Calculations on InHF2 [P4/mmm] (-1.6% biaxial strain in the (001) plane) with PBEsol yield a volume of 15.8 Å³/atom.
With PBEsol, we obtain for TiNb2Mo3N6 [P3m1] a volume of 10.0 Å³/atom.
With PBE, we obtain for TiV2NbO8 [C2/m] a volume of 10.8 Å³/atom.
As measured, V2O3 (R-3c) has a volume of 9.88 Å³/atom (diffraction). With PBEsol, we obtain for vanadium sesquioxide [R-3m] a volume of 18.1 Å³/atom.
As measured, PbTiO3 (I4/m) has a volume of 14.65 Å³/atom (293 K, diffraction). With PBEsol, we obtain for pre-perovskite lead titanate a volume of 14.5 Å³/atom.
With GFN1-xTB (tight binding), we obtain for CuAu-type In0.5Ga0.5P a volume of 24.1 Å³/atom.
Calculations on L21 MnRh2Ti with PET-OMat-S (machine-learned potential) yield a volume of 14.5 Å³/atom.
Calculations on ThSbTe [P4/nmm] with PBEsol yield a volume of 28.9 Å³/atom.
When TiO2 (P42/mnm) is measured, the volume is 10.39 Å³/atom (diffraction). With PBEsol, we obtain for cubic titanium dioxide [Fm-3m] a volume of 9.1 Å³/atom.
Calculations on CsCl-type TaMo (+1.5% biaxial strain parallel to (111)) with r²SCAN yield a volume of 16.9 Å³/atom.
Calculations on NaBi2 [Fd-3m] with r²SCAN yield a volume of 34.3 Å³/atom.
Calculations on InCuGa2O4 [P-6m2] with PBE+U yield a volume of 12.3 Å³/atom.
With r²SCAN, we obtain for ordered GeS0.5Te0.5 [Cm] (external pressure of 8 GPa) a volume of 21.0 Å³/atom.
Calculations on Pd6Ge2Si [P-6] (+1.5% biaxial strain parallel to (0001)) with MACE-MPA-0 (machine-learned potential) yield a volume of 15.2 Å³/atom.
When unstrained ThTi2O6 (C2/c) is measured, the volume is 12.11 Å³/atom (diffraction). Calculations on thorium titanate [C2/c] (+0.5% uniaxial strain parallel to [010]) with r²SCAN yield a volume of 12.2 Å³/atom.
With PBE+D3(BJ), we obtain for bismuth disulfide [C2/m] a volume of 23.2 Å³/atom.
Experimentally, LiGaS2 (Pna21) has a volume of 19.90 Å³/atom (diffraction). Calculations on lithium thiogallate [P-3m1] with PBEsol yield a volume of 16.1 Å³/atom.
Calculations on Ga2AlPSb2 [Imm2] with LDA yield a volume of 25.0 Å³/atom.
With GFN1-xTB (tight binding), we obtain for ordered Al0.75In0.25P [Amm2] (+1.5% uniaxial strain parallel to [100]) a volume of 22.9 Å³/atom.
Calculations on GaAlNAs [R3m] (+0.5% uniaxial strain parallel to [0001]) with PBE yield a volume of 16.6 Å³/atom.
With PET-OMat-S (machine-learned potential), we obtain for WCr2B3 [Amm2] (+1% biaxial strain parallel to (001)) a volume of 9.3 Å³/atom.
Calculations on Mg3ZnTe4 [R-3m] with PBEsol yield a volume of 25.0 Å³/atom.
Experiment gives unstrained MgO (Fm-3m) a volume of 9.31 Å³/atom (296 K, diffraction). With PBE, we obtain for periclase (magnesium oxide) (+3% uniaxial strain parallel to [111]) a volume of 9.8 Å³/atom.
With r²SCAN, we obtain for D03-ordered triiron aluminide (remark: doubtful) a volume of 12.0 Å³/atom.
In the lab, unstrained BaTiO3 (Pm-3m) shows a volume of 12.86 Å³/atom (diffraction). With MACE-MPA-0 (machine-learned potential), we obtain for cubic barium titanate (-1% uniaxial strain parallel to [001]) a volume of 13.0 Å³/atom.
With PBE, we obtain for ordered Al0.5Ga0.5As [P3m1] a volume of 23.6 Å³/atom.
When unstrained WO3 (P21/c) is measured, the volume is 13.22 Å³/atom (diffraction). Calculations on tungsten trioxide [Pm-3m] (-1% biaxial strain parallel to (001)) with PET-OMat-S (machine-learned potential) yield a volume of 14.1 Å³/atom.
Calculations on HfZrGe2O8 [I-4] with PET-OMat-S (machine-learned potential) yield a volume of 10.7 Å³/atom.
With SevenNet-l3i5 (machine-learned potential), we obtain for Ba2SrZr3O9 [Amm2] a volume of 15.2 Å³/atom.
With LDA, we obtain for In2Ga2P3As [Pmm2] (+2% uniaxial strain parallel to [100]) a volume of 23.0 Å³/atom.
With MACE-MPA-0 (machine-learned potential), we obtain for Ba2HfZrO6 [Fm-3m] (external pressure of 3 GPa) a volume of 14.9 Å³/atom.
Calculations on La3Al3N2O6 [Cm] (+3% uniaxial strain parallel to [010]) with MACE-MPA-0 (machine-learned potential) yield a volume of 15.6 Å³/atom.